[r2SCAN] Cs2LuCuBr6 (Fm-3m): density ρ = 5.06 g/cm^3, formation energy with respect to competing phases = 38 meV/atom, atomization energy per atom = 3.50 eV atom⁻¹
[vdW-DF-cx] orthorhombic silicon(IV) sulfide: enthalpy of formation = -0.66 eV atom⁻¹ [measured: formation enthalpy = -250 kJ/mol, or -0.88 eV/atom (298 K, thermochemical tables)]
[isotropic Eliashberg theory in PBEsol] LaY (R-3m): T_c (isotropic Migdal–Eliashberg) = 5.5 K [measured: LaY (phase not stated): superconducting temperature = 1.7 K]
[HSE06] AcScO3 (Pnma): calculated band gap = 5.78 eV
[HSE06] tantalum trisulphide (P-1): calculated band gap = 0.91 eV [measured: TaS3 (phase not stated): optical gap = 0.16 eV (charge density wave state, full gap 2Delta, optical conductivity)]
[r2SCAN] IrSiAs (Pmn2_1): magnetization M = 0.00 Bohr magnetons per atom
[PBEsol, from the optical spectrum] PtZn6Ge (Fm-3m), wavelength: 532, thickness: 10: free-carrier plasma frequency ω_p = 7.30 eV
[r2SCAN+rVV10, averaged at 300 K] Ag2GaSe2I (I-4m2): mean hole effective mass m_h* = 0.73 mₑ
[PBEsol] ThRu2Si2 (I4/mmm): phonon-limited resistivity along the most conductive direction at room temperature = 10.82 μΩ-cm, ρ_max/ρ_min over crystal directions = 2.74, Ziman resistivity ρ_e-ph at T = 77 K = 2.92 μΩ-cm, phonon-limited TCR at room temperature = 0.37 % per K, electron mean free time in the Drude model at room temperature = 13.3 fs, plasma frequency (PBEsol) = 4.43 eV
[r2SCAN, of the electrons alone] lithium hexafluoroarsenate(V) (R-3): index of refraction = 1.411, optical anisotropy Δn = 0.000
[r2SCAN] NaCa4(BO3)3 (P1): calculated band gap = 5.23 eV
[r2SCAN] Pt2Tl (P6_3/mmc): density ρ = 18.58 g/cm^3, formation energy with respect to competing phases = 174 meV/atom, atomization energy per atom = 4.44 eV atom⁻¹, DOS at E_F = 0.23 per eV per atom